RhCo3Pt (No. 160) by LDA (VWN) -> magnetic moment 1.12 Bohr magnetons per atom
cubic ZrN by PBEsol (remark: without LO-TO splitting) -> highest Γ-point phonon frequency 496 cm-1
Si8C7Ge (No. 6), -1.2% axial strain in the [001] direction by PET-OMAD-S (machine-learned potential) -> volume per atom 11.3 Å³ per atom
Fe2CoNi (No. 10) by PBEsol -> mean density of states in a window of roughly ±0.2 eV centred on EF 0.986 states/eV per atom, average vF 2.659 10⁵ m/s, spin polarisation of the electronic states near the Fermi level -61.66 %, largest atomic spin magnetic moment 2.523 Bohr magnetons
B2 NiAl (Pm-3m), +3.6% uniaxial strain along [001], other dimensions held by MACE-MPA-0 (machine-learned potential) -> lowest optical phonon frequency at Γ (imaginary shown as negative) 249.6 cm-1
Cs2HfS3 (No. 11), uniaxial ε_[001] = -2.25%, ε⊥ = 0 by HSE06@PBE -> theoretical bandgap 2.51 eV
GeFe2O4 (No. 227), ferromagnetic by PBE+U -> largest atomic spin magnetic moment 3.602 Bohr magnetons [observed: GeFe2O4 (Fd-3m): ordered moment = 3 μB (for Fe, give or take 0.1, in a non-coplanar order with six propagation vectors, by neutron diffraction, on a single crystal)]
Sn4GeS5Se5 (P3m1), -4.5% biaxial strain in the (0001) plane by PBE+D3(BJ) -> a-axis lattice constant 3.538 Å, cell length c 30.50 Å, ρ_calc 5.537 g/cm³, mean NN distance 2.571 Å, d_min(S–first shell) 2.459 Å, longest S–neighbour distance in the first coordination sphere 2.555 Å
GeSiO4 (No. 65), +2% (001) biaxial strain by PBEsol+D3(BJ) -> theoretical min. direct gap 2.624 eV
Sr2NbRuO6 (No. 87) by LDA (remark: doubtful) -> mean density of states in a window of roughly ±0.4 eV centred on EF 0.351 states/eV per atom
perovskite CdVO3 by MACE-MPA-0 (machine-learned potential) -> volume per atom 11.2 Å³ per atom
Ru3Cu (No. 25) by r²SCAN -> mean density of states in a window of roughly ±0.2 eV centred on EF 1.171 states/eV per atom, average vF 2.931 10⁵ m/s
Rb2PdI6 (No. 225), uniaxial ε_[111] = +3%, ε⊥ = 0 by PBEsol -> strain energy 2.367 meV per atom, uniaxial stress σ (positive in tension) 0.634 GPa
SrCaSi (No. 62) by PBEsol -> volume per atom 29.3 Å³ per atom [observed: volume = 30.63 Å³/atom (diffraction)]
CdHgSSe (No. 160), at 2 GPa by PBEsol -> relative volume change -3.236 %
BiAlO3 (No. 161), with the lattice vectors of BiFeO3 by LAK -> theoretical min. direct gap 3.782 eV